First-principles data

crystal	symmetry	system	theory	result	observed
niobium nitride	F-43m	-	r2SCAN	volume per atom 11.7 Å^3/atom	NbN (Fm-3m): volume = 10.47 Å³/atom (diffraction)
U5CS3	P63/mcm	-	r2SCAN	first-stage gravimetric Fe uptake capacity 36.6 %	-
Fe3ZnN	R-3m	-	r2SCAN	volume per atom 11.1 Å^3/atom	-
K$_{6}$F$_{7}$	P-1	-	r2SCAN+rVV10	net magnetic moment μ 0.00 Bohr magnetons per atom	-
Mn2VO5	Cc	-	r2SCAN+U	volume per atom 10.4 Å^3/atom	-
YZrBSe	P63mc	-	PBE	ΔE$_{f}$ -1.01 eV per atom	-
Tl$_{3}$CrCl$_{5}$	C2/c	transition: Néel	r2SCAN+U+rVV10 fit to orders	paramagnetic Curie temperature θ$_{p}$ by total-energy mapping of magnetic orders -21 K; magnon bandwidth from energy mapping 3 meV; magnon speed from a fit to the energies of magnetic configurations 1.5 km/s	-
Cr3B4	Immm	-	PBE	ΔE$_{f}$ -0.46 eV per atom	formation enthalpy = -281.2 kJ/mol (orthorhombic, 298 K)
Fe$_{3}$NbN$_{4}$	Pm-3m	-	r2SCAN	largest site-resolved magnetic moment 3.48 μB; net magnetization 0.00 T; absolute value of the spin polarization at E$_{F}$ 0.0 %; E(lowest non-FM order) − E(FM) -174 meV per magnetic atom	-
cobalt oxyhydroxide	Pmn2$_{1}$	-	r2SCAN	volume per atom 6.8 Å^3/atom	CoO(OH) (P63/mmc): volume = 7.77 Å³/atom (diffraction)
CoNi$_{2}$H$_{2}$	P-3m1	species: H2, start: crystal	r2SCAN	total mass fraction releasable as H$_{2}$ 1.13 %	-
Mn$_{2}$O(AsO$_{4}$)	C2/c	-	a test of r2SCAN+U's magnetic order (no splitting calculated)	HSE06 mean altermagnetic band splitting 0.000 eV	-
LaRhSn$_{2}$	Cmcm	-	r2SCAN	density 8.37 g/cm^3; E$_{compound}$ − E$_{competing}$ phases 26 meV atom⁻¹; cohesive energy of the solid 4.79 eV per atom; total DOS at the Fermi energy 0.35 per eV per atom	-
ordered WTe$_{1.5}$Se$_{0.5}$	P-1	-	r2SCAN+rVV10	net magnetic moment μ 0.00 Bohr magnetons per atom	-
Ba2AsO	C2/m	-	r2SCAN	volume per atom 33.9 Å^3/atom	-
Ag(BF$_{4}$)F	P4/n	-	PBE	density 3.66 g/cm^3; E$_{compound}$ − E$_{competing}$ phases -22 meV atom⁻¹; cohesive energy of the solid 4.20 eV per atom	-
1T-hafnium diselenide	-	-	r2SCAN+D3	density 7.38 g/cm^3; E$_{compound}$ − E$_{competing}$ phases -213 meV atom⁻¹	density = 7.46 g/cm³
ScRhBi	P-62c	-	r2SCAN	net magnetic moment μ 0.00 Bohr magnetons per atom	-
TeOF$_{2}$	P2$_{1}$	-	r2SCAN	ΔE$_{f}$ -1.82 eV per atom	-
K$_{2}$FeTcO$_{6}$	Fm-3m	-	r2SCAN+U	volume per atom 12.0 Å^3/atom	-
alpha-mercuric chromate	-	-	r2SCAN+rVV10	density 6.37 g/cm^3; E$_{compound}$ − E$_{competing}$ phases -39 meV atom⁻¹; cohesive energy of the solid 4.00 eV per atom	density = 6.14 g/cm³
rock-salt neodymium monoselenide	Fm-3m	-	PBE	ΔE$_{f}$ -1.83 eV per atom	formation enthalpy = -409.9 kJ/mol (298 K)
CsSnVF6	Imma	-	a test of r2SCAN+U's magnetic order (no splitting calculated)	HSE06 mean altermagnetic band splitting 0.000 eV	-
UNiOs(011)	Imma	-	r2SCAN	surface energy per unit area 2.23 J/m2	-
ZrPCl	Pmmn	-	vdW-DF3-opt2	volume per atom 23.3 Å^3/atom	-
Pb2ZnF6	P21/c	-	r2SCAN	ΔE$_{f}$ -2.58 eV per atom	-
YAgO2	R-3m	-	r2SCAN	net magnetic moment μ 0.00 Bohr magnetons per atom	-
manganese monogermanide	P6$_{3}$/mmc	-	r2SCAN	largest site-resolved magnetic moment 3.32 μB; net magnetization 1.10 T; absolute value of the spin polarization at E$_{F}$ 25 %; E(lowest non-FM order) − E(FM) 105.4 meV per magnetic atom	MnGe (B20 cubic, P213): ordered moment = 1.83 μB (for Mn, 10 K, neutron powder diffraction); MnGe (cubic B20 (FeSi type), P213): saturation moment per atom = 1 μB (ceramic, high-field magnetisation)
Cs$_{2}$CrF$_{4}$	Cmce	-	r2SCAN+U	conduction-band-edge exchange splitting ΔE$_{ex}$ 0.09 eV	-
HfTi$_{2}$Mo$_{2}$	R-3m	-	PBE	net magnetic moment μ 0.00 Bohr magnetons per atom	-
Sr2PdO3	Immm	-	r2SCAN	electronic part of the relative permittivity at the r²SCAN level 5.07	-
Gd2AlGe2	Immm	-	r2SCAN	largest site-resolved magnetic moment 7.18 μB; net magnetization 1.58 T; absolute value of the spin polarization at E$_{F}$ 37 %; E(lowest non-FM order) − E(FM) 6 meV per magnetic atom	-